AlRh2Ni in P4/mmm, no. 123
functional: hybrid DFT (HSE06)
remark: doubtful: a missing or small moment may come from starting with too little spin, or none
volume: 12.6 Å³ per atom

lithium zinc nitride (LiZnN) in R3m, no. 160
functional: PET-OMat-S (machine-learned potential)
elastic constant C44: 19.98 GPa
Poisson's ratio (Hill average): 0.297
longitudinal speed of sound in a polycrystal: 4.490 km/s
transverse speed of sound in a polycrystal: 2.415 km/s
elastic Debye temperature: 347.4 K

CaAlNbIr2 in I-4m2, no. 119
functional: DFT (r2SCAN)
density: 9.386 g/cm³
mean distance to the nearest neighbour: 2.692 Å
lattice constant a: 4.166 Å
lattice constant c: 11.10 Å
mean distance from the Al site to its 4 nearest neighbours: 2.562 Å

Fe2Ni in C2/m, no. 12
functional: DFT (r2SCAN)
volume: 11.6 Å³ per atom

Ba3PtO4 in I4/mmm, no. 139, ε_biax = -1% in the (001) plane
functional: DFT (r2SCAN)
volume: 17.9 Å³ per atom

BaBi2S6 in P-31m
functional: TASK
calculated band gap: 0.70 eV

scandium(III) telluride (Sc2Te3) in Immm, no. 71
functional: PET-OMAD-S (machine-learned potential)
shear modulus (Hill average): 27.14 GPa
Young's modulus (Hill average): 64.17 GPa
Poisson's ratio (Hill average): 0.182
longitudinal speed of sound in a polycrystal: 3.573 km/s
transverse speed of sound in a polycrystal: 2.227 km/s
elastic Debye temperature: 238.7 K

cubic spinel germanium nitride, [001] axis strained by +2%, remaining dimensions unchanged
functional: DFT (r2SCAN)
remark: without LO-TO splitting
highest zone-center phonon frequency: 827 cm⁻¹
experiment: unstrained Ge3N4 (Fd-3m): highest zone-centre phonon = 854 cm⁻¹ (polycrystal, Raman)